Calculated properties

formula & symmetry & experiment & method & atomic volume [Å3/atom] \\
\hline
ordered Al$_{2}$Zr$_{0.5}$Ti$_{0.5}$O$_{5}$ & Amm2 & - & rigid-ion Morse (force field) & 11 \\
Re3MoO12 & P4/mmm & - & PBE & 14 \\
CoPW & Pnma & - & PBE & 12 \\
ordered GaAs$_{0.4}$Sb$_{0.6}$ & Imm2 & - & PBEsol & 26 \\
AlAs$_{4}$B$_{3}$Ga$_{4}$N$_{4}$ & P3m1 & - & PET-OMat-S (machine-learned potential) & 14 \\
ordered Sc$_{0.8}$Al$_{0.2}$N & C2/m & - & PET-OMAD-S (machine-learned potential) & 11 \\
ordered Zr$_{0.5}$Ti$_{0.5}$O$_{2}$ & C2/m & - & SevenNet-0+D3(BJ) (machine-learned potential) & 13 \\
CsCl-type AgLi & Pm$\bar{3}$m & volume 15.90 Å³/atom (diffraction) & PBE & 16 \\
AsIW & Pm & - & rev-vdW-DF2 & 23 \\
Ni4InSb & P-6m2 & - & PET-OMat-S (machine-learned potential) & 14 \\
germanium & - & volume 22.64 Å³/atom (298 K, diffraction) & PBE & 24 \\
ordered InP$_{0.75}$As$_{0.25}$ & Amm2 & - & GFN1-xTB (tight binding) & 27 \\
O$_{8}$Si$_{3}$Zr & P2/m & - & MACE-MPA-0 (machine-learned potential) & 9 \\
Fe$_{3}$Ni$_{2}$ & R$\bar{3}$m & - & PET-OMat-S (machine-learned potential) & 11 \\
In5AlAsNSb4 & Pm & - & PET-OMAD-S (machine-learned potential) & 29 \\
ordered Sn$_{0.25}$Si$_{0.75}$ & Fmm2 & - & MACE-MPA-0 (machine-learned potential) & 25 \\
AgSeTe$_{2}$ & I4/mmm & - & revPBE+D3(BJ) & 25 \\
ordered RbSnCl$_{2.5}$Br$_{0.5}$ & Cmmm & - & LDA & 33 \\
cesium hexachlorohafnate & Fm$\bar{3}$m & - & PBEsol & 31 \\
Heusler TiCo2Mn & Fm-3m & - & PBE & 13 \\
sphalerite (zinc(II) sulfide) & - & volume 19.09 Å³/atom (diffraction) & PBE & 20 \\
cobalt(II) selenide & P6$_{3}$/mmc & volume 15.12 Å³/atom (diffraction) & PBEsol & 14 \\
AgCo$_{3}$In$_{4}$Ni$_{3}$Pd & Pm & - & PBE & 17 \\
NbO$_{4}$Ti & I$\bar{4}$m2 & - & PET-OMat-S (machine-learned potential) & 13 \\
CsKPt4Se6 & R3m & - & PET-MAD-S 1.6 (machine-learned potential) & 28 \\
HfTiGe2O8 & Immm & - & PET-OMat-S (machine-learned potential) & 11 \\
InLiO & P4/mmm & - & PBE & 14 \\
L12 NaPb$_{3}$ & - & volume 29.13 Å³/atom (diffraction) & PBEsol & 29 \\
ordered In$_{0.5}$Ga$_{0.5}$Sb & Cm & - & PBEsol & 25 \\
chalcopyrite copper indium diselenide & - & volume 24.24 Å³/atom (diffraction) & PBE & 25 \\
CGe$_{2}$Sn$_{3}$ & F222 & - & PBEsol & 24 \\
NiCu3 & Pmmm & - & PET-OMat-S (machine-learned potential) & 11 \\